According to r2SCAN, AgLuMgTe₃ [R3m] has a V/N of 31.9 Å3/atom.

According to r2SCAN, SrN [Cmce] has a V/N of 17.9 Å3/atom.

According to r2SCAN+U, BaCaFe₄O₈ [P3̄1m] has a highest magnetic moment on any atom of 3.66 μB, a μ_0M of 0.00 T and a magnetic energy difference ΔE = E_other − E_FM (lowest-energy other order) of -316.4 meV per magnetic atom.

According to RPBE against the same mixture, AsNiO₆Sc [P312] (compare: mixture) has a RPBE energy relative to the mixture of competing phases of -22 meV per atom.

At the r2SCAN level, AsPtU [P6₃/mmc] shows a formation energy per atom of -1.01 eV atom⁻¹.

At the r2SCAN level, Zr2CS [P-6m2] shows a shear elastic modulus of 117 GPa and a Young's modulus E of 286 GPa.

According to r2SCAN+rVV10, Na2ThS3 [P-3m1] has a magnetization M of 0.00 μB per atom.

According to r2SCAN+rVV10, α-ZrI2 [P21/m] has a formation energy per atom of -1.05 eV atom⁻¹. When ZrI2 (phase not stated) is measured, the formation enthalpy is -259 kJ/mol (298 K).

According to r2SCAN, Ge₂Mn₂Y [I4/mmm] has a shear elastic modulus of 52.1 GPa and a Young's modulus E of 130 GPa.

At the r2SCAN+rVV10 level, CuMn₃RbTe₄ [Imm2] shows a V/N of 28.2 Å3/atom.

At the r2SCAN+rVV10 level, Sr4FeO5 [Cmcm] shows a V/N of 16.1 Å3/atom.

At the r2SCAN+U level, Cs₂NiO₃ [Cmcm] shows a V/N of 20.9 Å3/atom.

At the r2SCAN level, Sr(ClO4)2 [I-4] shows a crystal density of 3.06 g cm⁻³, an E_compound − E_competing phases of 107 meV per atom and a cohesive energy of 3.16 eV atom⁻¹. In experiments on Sr(ClO4)2 (phase not stated), the density is 2.973 g/cm³.

At the r2SCAN+U level, CsFeTiO4 [Cm] shows a V/N of 20.8 Å3/atom.

According to r2SCAN, Ir₂P₂Sm [P4/nmm] has a crystal density of 12.13 g cm⁻³, an E_compound − E_competing phases of -33 meV per atom and a density of states at the Fermi energy of 0.29 per eV per atom.

At the r2SCAN level, BNaO₆Si₂ [C2] shows a theoretical band gap of 5.69 eV.

At the r2SCAN+rVV10 level, Cl₁₁CsHg₅ [C2/m] shows a crystal density of 5.38 g cm⁻³, an E_compound − E_competing phases of -6 meV per atom and a cohesive energy of 2.16 eV atom⁻¹.

According to r2SCAN, Ca3NpN4 [I4/mmm] has a magnetization M of 0.00 μB per atom.

According to r2SCAN, Cl₂Cs₂I₂Sn [I4/mmm] has a formation energy per atom of -1.57 eV atom⁻¹.

According to r2SCAN, Rh3Be4 [R-3] has a crystal density of 8.00 g cm⁻³, an E_compound − E_competing phases of -8 meV per atom, a cohesive energy of 5.15 eV atom⁻¹ and a density of states at the Fermi energy of 0.31 per eV per atom.

At the r2SCAN level, MgSnTh [I4/mmm] shows a bulk modulus K of 72 GPa.

According to r2SCAN, Ba₂LuNbO₆ [C2/m] has a V/N of 14.7 Å3/atom.

At the r2SCAN level, Ni₅Y [P6/mmm] shows a crystal density of 7.99 g cm⁻³, an E_compound − E_competing phases of -33 meV per atom, a cohesive energy of 4.84 eV atom⁻¹ and a density of states at the Fermi energy of 0.71 per eV per atom. Experiment gives it a density of 7.76 g/cm³ (CaCu5 type, X-ray density from lattice constants).

At the r2SCAN+rVV10 with independent particles and HSE06's gap, at long wavelengths level, Cl₆HgZn₂ [C2/m] (gap: HSE06, wavelength: 589, thickness: 500) shows a static refractive index in the independent-particle approximation of 1.89 and an IPA birefringence Δn(0) in the static limit of 0.115.

At the PBE level, HfB [Cmcm] shows a V/N of 13.0 Å3/atom.

At the r2SCAN level, AlFeO₃ [R3c] shows a crystal density of 4.72 g cm⁻³, an E_compound − E_competing phases of 39 meV per atom and a cohesive energy of 5.82 eV atom⁻¹.

At the HSE06 level, Ag4VO4Cl [I-4] shows a theoretical minimum direct band gap of 2.74 eV.

At the r2SCAN+rVV10 level, Ba₂Cl₆Ra [Immm] shows a crystal density of 3.97 g cm⁻³, an E_compound − E_competing phases of 17 meV per atom and a cohesive energy of 4.55 eV atom⁻¹.

At the r2SCAN+D4 level, C₂N₄Se₂ [C2/m] shows a theoretical minimum direct band gap of 1.99 eV.

According to r2SCAN, NaNbMo2Se3 [P21/m] has a crystal density of 5.88 g cm⁻³, an E_compound − E_competing phases of 94 meV per atom, a cohesive energy of 4.53 eV atom⁻¹ and a density of states at the Fermi energy of 0.33 per eV per atom.

According to HSE06, La₂S₂Se [Pnma] has a formation energy per atom of -2.39 eV atom⁻¹.

According to DD-RSH-CAM with spin-orbit coupling, CsSnBrCl2 [P4/mmm] has a theoretical band gap of 0.96 eV. Experimentally, CsSnBrCl2 (alloy, Pm-3m) has a band gap of 2.42 eV (diffuse reflectance).